TiZrHf2N4 (Pmm2) by HSE06 hybrid DFT -> calculated energy band gap 0.00 eV
SnNiCuPd (F-43m), at 2.5 gigapascals by DFT (PBE) -> calculated energy band gap 0.00 eV
willemite-II Si3N4 (I-43d), at 12 gigapascals by GFN1-xTB (tight binding) -> calculated energy band gap 4.75 eV; vs experimental value: Si3N4 (amorphous) at ambient pressure: band gap 5.0 eV (approximate value)
VMoS4 (P-6m2), biaxially strained by -0.5% in the (0001) plane by DFT-LDA -> calculated energy band gap 0.00 eV
BaCl2 (P-62m) by DFT-LDA -> calculated energy band gap 4.25 eV
HfSiC2 (R3m), biaxially strained by +2% in the (0001) plane by GLLB-SC -> calculated energy band gap 2.48 eV
Ga3P2As (P3m1) by r2SCAN meta-GGA -> calculated energy band gap 1.64 eV
NiPtGeSi (Pmn21), +1.5% [010] uniaxial strain by DFT (PBEsol) -> calculated energy band gap 0.00 eV
Sn2TiZrS8, isolated sheet by HSE06 hybrid DFT -> calculated energy band gap 0.98 eV
GaN (Fmm2) by GW (G₀W₀@PBE) -> calculated energy band gap 1.73 eV; vs experimental value: GaN (P63mc): band gap 3.3 eV (0 K, direct)
HfGeSn2O8 (Pmm2) by rVV10 -> calculated energy band gap 0.52 eV
Ge3Si3N8 (R3) by HSE06 hybrid DFT -> calculated energy band gap 4.26 eV
TiSiO4 (Pmma), on the lattice of SnSiO4 by r2SCAN meta-GGA -> calculated energy band gap 3.38 eV
Al2CS (R-3m) by DFT (PBEsol) -> calculated energy band gap 0.00 eV
Ni5Fe (P-3m1), at 8 gigapascals by r2SCAN meta-GGA -> calculated energy band gap 0.00 eV
CoAs (P63/mmc) by r2SCAN+rVV10 -> calculated energy band gap 0.00 eV; vs experimental value: CoAs (Pnma): band gap 0 eV (metallic, no gap)